Ag2 La1 Mg1 (space group R-3m, #166) was studied in r2SCAN+SOC, where its calculated band gap Eg equals 0.0 eV.

Within DFT (PBEsol), ordered Zr1.5Ti0.5InC (space group P3m1, #156) (remark: without LO-TO splitting) is found to have a maximum zone-center phonon frequency (no LO-TO splitting) of 602 cm⁻¹.

C2 Mn1 N2 S2 (space group P-1, #2) was studied in rVV10+SOC, where its maximum atom-resolved spin moment equals 4.215 μB and its largest absolute orbital contribution to an atom's magnetic moment equals 0.001 μB. Experiment gives C2 Mn1 N2 S2 (C2/m) an ordered moment of 4.02 μB (for Mn, 1.5 K, neutron powder diffraction).

Within r2SCAN+rVV10, epsilon-InSe (space group P-6m2, #187) (uniaxial strain ∥ [11-20]: +1.5%) is found to have a mean atomic volume of 30 Å3/atom.